MACE-MPA-0+D3(BJ) (machine-learned potential) run on TiBr2I2 (Cmmm), +3.6% shear strain between [001] and [100] (remark: doubtful: it relaxed to a cell whose proportions differ from the given one's by over 8%) finished: strain energy per atom = 1.020 meV atom⁻¹, τ_shear = 0.287 GPa
rVV10 run on C6H11AuCl2S3 (P212121), under uniaxial strain of -1% in the [001] direction finished: volume = 12.1 A^3/atom [experiment: unstrained C6H11AuCl2S3 (P212121): volume = 12.50 Å³/atom (173 K, diffraction)]
vdW-DF-cx run on Co3Ni2Cu (C2/m) finished: density of electronic states g(E) within roughly 0.2 eV on either side of the Fermi level = 1.028 states/eV per atom, near-EF spin polarization = -67.64 %, highest spin moment of any atom = 1.583 Bohr magnetons
GGA-PBEsol run on cubic Laves phase UAl2, under uniaxial strain of +3% in the [001] direction finished: mass per unit volume = 8.596 g cm⁻³, mean nearest-neighbor separation = 2.840 angstrom, shortest Al–X distance (X in the first shell) = 2.682 angstrom, longest Al–X distance (X = first-shell neighbor) = 2.727 angstrom, strain averaged over the two transverse directions = -0.311 % [experiment: unstrained UAl2 (Fd-3m): density = 8.137 g/cm³ (X-ray density)]
HSE06+D3 run on C6H2Ga2Cl2O4 (P-1), under uniaxial strain of +0.8% in the [100] direction finished: longest Cl–X distance (X = first-shell neighbor) = 2.123 angstrom, strain averaged over the two transverse directions = 0.039 %
MS0 run on MgCdAgInS4 (Cm) finished: threshold energy for strong absorption (10 per micrometer) = 3.287 eV, reflectance (589 nm) = 17.69 %, refractive index at 589 nm = 2.438, extinction coefficient at 589 nm = 0.170, refractive index at 193 nm = 2.209, extinction coefficient at 193 nm = 1.270
r2SCAN meta-GGA run on SrH2F4 (Fddd) finished: conduction-band effective mass = 0.56 m_e
RPA@r2SCAN run on LaBi2 (Cmmm) (remark: doubtful: it includes the strain energy of another functional's geometry) finished: E_form = -0.77 eV per atom
PET-OMat-S (machine-learned potential) run on Co5Cu2Al7 (Cmmm) finished: lowest optical phonon frequency at Γ (imaginary shown as negative) = 13.76 cm^-1
r2SCAN meta-GGA run on C6H28N6S6Pb2 (P-1) (remark: doubtful: the cell isn't fully relaxed) finished: conduction-band effective mass = 3.86 m_e
r2SCAN meta-GGA run on C8H6CrS4 (P-1) finished: calculated smallest valence-to-conduction band gap at the same k-point = 2.204 eV
optB86b-vdW run on N (Cmcm), 3 GPa finished: volume = 15.0 A^3/atom